Computed values

With DFT-r2SCAN, we obtain for orthorhombic Y₂GeP (space group No. 63) a formation energy per atom of -1.42 eV atom⁻¹.
Calculations on rhombohedral germanium(II) selenide (space group No. 160) with r²SCAN+rVV10 yield a bulk modulus K of 39 GPa. Experimentally, GeSe (Pnma) has a bulk modulus of 37.9 GPa.
Calculations on zinc-blende BeS (space group F-43m) with r²SCAN+rVV10 yield a calculated energy gap of 3.52 eV. Experiment gives it a band gap of 5.5 eV.
With DFT-r2SCAN, we obtain for the (100) surface of Zr2Co2Zn (space group P4/mbm) a surface energy γ of 1.83 J/m^2.
Calculations on LiSrB3S6 (space group Cc) with r²SCAN+rVV10 yield a formation energy per atom of -1.04 eV atom⁻¹.
With r²SCAN+rVV10, we obtain for the (001) surface of HgInAsSe (space group P-4m2) a valence band maximum below the vacuum level of 4.73 eV.
With r²SCAN+rVV10, we obtain for tetragonal Al₂SiTe (space group No. 122) a formation energy per atom of -0.18 eV atom⁻¹.
With DFT-r2SCAN, we obtain for tetragonal Ru₃CoCa₂B₄ (space group No. 115) (remark: not an altermagnet) a current spin polarization P (maximized over direction) of 0.00 %, a largest altermagnetic band splitting of 0.00 eV and a mean altermagnetic spin-splitting energy ⟨ΔE⟩ of 0.000 eV.
With DFT-r2SCAN, we obtain for cubic Ni₂₃B₆ (space group No. 225) a magnetization M of 0.00 μB/atom.
With DFT-r2SCAN, we obtain for a (011̄2)-oriented rhombohedral ordered Hf₁.₅Zr₀.₅C surface (space group No. 166) a surface energy γ of 1.92 J/m^2.
Calculations on cubic Pb₃SiTe₄ (space group No. 221) with r²SCAN+rVV10 yield a magnetization M of 0.00 μB/atom.
With DFT-r2SCAN, we obtain for MnFeAl4 (space group P4/mmm) (no spin) a calculated density of 4.77 g/cm3, an E_coh per atom of 3.87 eV atom⁻¹ and a total DOS at the Fermi energy of 1.206 per eV per atom.
Calculations on tetragonal YPS₄ (yttrium thiophosphate) (space group No. 142) with DFT-HSE06 yield a volume of 23.0 Å3/atom. In the lab, it shows a volume of 22.47 Å³/atom (diffraction).
With DFT-HSE06, we obtain for triclinic Ga₂Sr₃O₆ (space group No. 2) a calculated energy gap of 4.34 eV.
Calculations on orthorhombic Ga₃Ba₄Si (space group No. 25) (without spin polarization) with DFT-r2SCAN yield a volume of 34.6 Å3/atom.
With HSE06, with r²SCAN's spin-orbit correction, we obtain for monoclinic ZnSiAsP (space group No. 9) (light: 520, lifetime: 1, gap: HSE06, bands: semilocal) a calculated band-gap energy (Eg) in the PV cell of 1.76 eV.
With r²SCAN+DMFT at 600 K with a fixed double counting, paramagnetic, we obtain for tetragonal Mn₈Ge (space group No. 139) (double counting: fixed, bands: r2scan, kelvin: 600) an energy gap from paramagnetic DMFT of 0.0 eV, a largest long-lived local moment along one axis in paramagnetic DMFT of 3.07 μB and a largest unscreened (instantaneous) local moment along one axis within DMFT of 3.37 μB.
Calculations on defect chalcopyrite manganese selenogallate with DFT-r2SCAN yield a magnetization M of 0.00 μB/atom.
Calculations on La2Co3 (space group Cmce) with DFT-r2SCAN yield a volume of 20.0 Å3/atom. In experiments on La2Co3 (Cmce), the volume is 19.59 Å³/atom (diffraction).
Calculations on cubic ThS (thorium monosulphide) (space group No. 225) with DFT-r2SCAN yield a formation energy per atom of -2.04 eV atom⁻¹. Experiment gives it a formation enthalpy of -418.7 kJ/mol (face-centred cubic).
With DFT-r2SCAN, we obtain for the (110) facet of tetragonal NbP (niobium monophosphide) (space group No. 109) a work function Φ of 3.88 eV.
Calculations on a (100)-oriented alpha-Hg₃S₂Cl₂ surface (space group No. 199) with r²SCAN+rVV10 yield a surface energy γ of 0.41 J/m^2.
With AFQMC on cohesion (with the RPA's size correction), we obtain for tetragonal In₂Ra₃O₅F₂ (space group No. 139) an atomisation energy per atom calculated with AFQMC of 4.79 eV atom⁻¹ and a fraction of the cohesive energy due to electron correlation of 38 %.
With DFT-HSE06, we obtain for NaLa2OsO6 (space group P21/c) a calculated energy gap of 2.59 eV.